Calculated properties

crystal; space group; case; measured; theory; cell volume per atom [A^3/atom]
MoFeCo3Cu3; P-4m2; -; -; EAM (force field); 12.1
tetragonal Fe2Co3Ni2; #107; ε_[110] = +2.4%, uniaxial; -; DFT (PBE); 11.2
Ba2CeCrS6; P4/mmm; -; -; PET-OMat-S (machine-learned potential); 26.2
ZnS; P63mc; -0.8% biaxial strain in the (0001) plane; unstrained ZnS (8-layer polytype, P63mc): volume = 19.71 Å³/atom (diffraction); Stillinger-Weber (force field); 19.6
rhombohedral TlBiTe2; #166; -; -; SevenNet-l3i5 (machine-learned potential); 36.3
orthorhombic TiTaSi4; #22; -; -; DFT (PBEsol); 14.1
trigonal GaAlP2; #156; -; -; SevenNet-l3i5+D3(BJ) (machine-learned potential); 20.2
Zr3HfO8; P-4m2; +1.5% biaxial strain in the (001) plane; -; MACE-MPA-0 (machine-learned potential); 11.9
cubic Co; #225; -; volume = 11.13 Å³/atom (diffraction); EAM (force field); 11.2
Pt8GeSi7; Pm; -1.5% biaxial strain in the (100) plane; -; DFT (PBEsol); 14.8
orthorhombic HfZrSi2O8; #38; pressure: 3 GPa; -; PET-OMat-S+D3(BJ) (machine-learned potential); 10.5
GaB2As2P; Amm2; -; -; r²SCAN+rVV10; 20.0